Simulation summary

## silver phosphate (P-43m, No. 215)
r²SCAN results
atomic volume: 14 Å3/atom
measured: Ag3PO4 (P-43n): volume = 13.68 Å³/atom (diffraction)